DFT results

| formula | symmetry | case | observed | functional | volume [Å³/atom] |
|---|---|---|---|---|---|
| Ir₃Nb | Pm-3m | under an applied pressure of 7.5 GPa | Ir3Nb (Pm-3m) at ambient pressure: volume 14.75 Å³/atom (diffraction) | optB88-vdW | 14.8 |
| GeSi₃ | P3m1 | -1.6% uniaxial deformation along [0001] | - | GGA-PBEsol | 20.5 |
| MnWSb2 | P-3m1 | at 4.5 GPa | - | GGA-PBE | 19.5 |
| AgPt | P4/mmm | - | - | DFT-LDA | 15.3 |
| CoSiV | F-43m | - | CoSiV (Pnma): volume 12.23 Å³/atom (293 K, diffraction) | r²SCAN | 13.0 |
| ZnSn5O6 | Cm | at 10 GPa | - | DFT-LDA | 14.0 |
| Ga₃InSSe₃ | P3m1 | - | - | PET-OMAD-S+D3(BJ) (machine-learned potential) | 23.2 |
| Ge₂STe | Cm | under an applied pressure of 4 GPa | - | PET-MAD-S 1.6 (machine-learned potential) | 22.3 |
| Al₅CoCu | Cm | -0.5% biaxial strain parallel to (010) | - | PET-OMat-S (machine-learned potential) | 14.2 |
| Ge₂NaZn₂ | I4/mmm | +2% uniaxial deformation along [001] | - | GGA-PBEsol | 18.9 |
| C₂Mn₅ | C2/c | -3% biaxial strain parallel to (001) | unstrained C2Mn5 (C2/c): volume 9.66 Å³/atom (298 K, diffraction) | GGA-PBEsol | 8.5 |
| F₃In₂La₂N₃ | Pm | - | - | SevenNet-l3i5+D3(BJ) (machine-learned potential) | 16.1 |